First-principles data

Crystal	Symmetry	Case	measured	Theory	Remark	Result
CuPt-ordered InGaAs2	R3m	+3% biaxial strain in the (0001) plane	-	GGA-PBEsol	-	lowest optical phonon frequency at Γ (imaginary shown as negative) 48.71 cm-1
SmAlGe	I4_1md	-	-	GGA-PBE	-	volume 23.0 A^3/atom
HfNbP2	P-6m2	-	-	PET-MAD-S 1.6 (machine-learned potential)	-	volume 17.1 A^3/atom
TiMoSe4	P-6m2	uniaxial strain ε = -1.5% along [0001]	-	DFT-LDA	-	density of states N(E) averaged over approximately E_F ± 0.2 eV 0.240 states/eV per atom
KRbCu2O3	R-3m	-	-	DFT-LDA	-	ΔH_f -0.90 eV atom⁻¹
Ga2InP3	P3m1	-0.75% (0001) biaxial strain	-	GLLB-SC	-	direction-averaged hole mass m_h (harmonic mean) 0.254 m₀
Ta4RuN5	P-6m2	-	-	PET-OMat-S (machine-learned potential)	without LO-TO splitting	highest optical phonon frequency at Γ 627 cm-1
TiWO5	Pmn21	+0.8% biaxial strain in the (001) plane	-	PET-OMat-S (machine-learned potential)	-	strain energy E_s 1.651 meV/atom; mean biaxial stress (tension positive) 2.330 GPa
Ti3Ni3Al2	Pm	+1% (001) biaxial strain	-	SevenNet-0 (machine-learned potential)	-	volume 13.7 A^3/atom
MoSTe	-	sheet, +2% biaxial strain in its plane	-	HSE06@PBE	doubtful	conduction band minimum below the vacuum level 3.24 eV
GaBAsP	R3m	uniaxial strain ε = +0.75% along [1-100]	-	rev-vdW-DF2	-	strain energy E_s 0.510 meV/atom; uniaxial stress (+ tensile, − compressive) 1.294 GPa
ZrWMo2N4	P2/m	-	-	GGA-PBEsol	-	density of states N(E) averaged over approximately E_F ± 0.2 eV 0.441 states/eV per atom
CdSc2O4	Fd-3m	-	-	WC	-	calculated electronic band gap 2.74 eV
AuAsO2	R-3m	in the AuSbO2 lattice	-	GGA-PBEsol	-	average nearest-neighbor distance 2.122 Å; mean distance between the arsenic site and the 6 closest atoms 2.304 Å
CaPbTi2O5S	Amm2	pressure: 10 GPa	-	GGA-PBE	-	maximum first-shell bond length around titanium 1.917 Å; relative volume change -9.543 %
CdI2-type MgI2	P-3m1	+1.2% biaxial strain in the (0001) plane	-	GW (G0W0 from PBE)	-	calculated smallest direct gap 5.117 eV
ZrWS2	Pmm2	uniaxial strain ε = -1% along [010]	-	GGA-PBE	-	maximum first-shell bond length around sulfur 2.584 Å; average transverse strain 0.356 %
Sr3ZrHfTiO9	Amm2	at 20 GPa	-	PET-OMAD-S (machine-learned potential)	-	volume 12.0 A^3/atom
GaAl2BN4	Pm	-	-	PET-OMat-S (machine-learned potential)	without LO-TO splitting	highest optical phonon frequency at Γ 902 cm-1
YSc2N3	P2_1/m	-	-	GGA-PBEsol	-	ΔE relative to the P2/m configuration -17.33 meV/atom
Ge2InGaTe5	P3m1	-	-	PET-OMat-S (machine-learned potential)	doubtful: it includes the strain energy of another functional's geometry	ΔH_f -0.15 eV atom⁻¹
MgLa2GeO6	P4/mmm	-	-	AM05	-	volume 11.6 A^3/atom
RuNi2Si6	P-3m1	-	-	MACE-MPA-0 (machine-learned potential)	-	B_0 156 GPa
AlBNSb	R3m	in the AlBNAs lattice	-	GGA-PBE	-	density of states N(E) averaged over approximately E_F ± 0.2 eV 0.139 states/eV per atom
dimercury oxide	Pn-3m	-	-	r²SCAN	doubtful	density of states N(E) averaged over approximately E_F ± 0.2 eV 0.260 states/eV per atom
BaMnSe2	R-3m	pressure: 6 GPa	-	GGA-PBE	-	net magnetic moment μ 1.25 μB/atom
SrPbZr2O6	I-42m	-3% (001) biaxial strain	-	GGA-PBEsol	-	calculated smallest direct gap 3.401 eV
lutetium orthotantalate	P-4m2	pressure: 3 GPa	LuTaO4 (P2/c) at ambient pressure: volume 11.92 Å³/atom (diffraction)	PET-OMat-S (machine-learned potential)	-	volume 11.1 A^3/atom
AlGaNAs	P3m1	-	-	GGA-PBEsol	-	calculated electronic band gap 0.00 eV
BaSrO2	R-3m	R-3m order	-	SevenNet-0 (machine-learned potential)	-	volume 19.8 A^3/atom
Mg4Cd3O7	R-3m	-	-	SevenNet-l3i5 (machine-learned potential)	-	lowest optical phonon frequency at Γ (imaginary shown as negative) 55.27 cm-1
YbSi	Cmcm	+0.8% uniaxial strain along [100]	-	GGA-PBEsol	-	lowest optical phonon frequency at Γ (imaginary shown as negative) 82.91 cm-1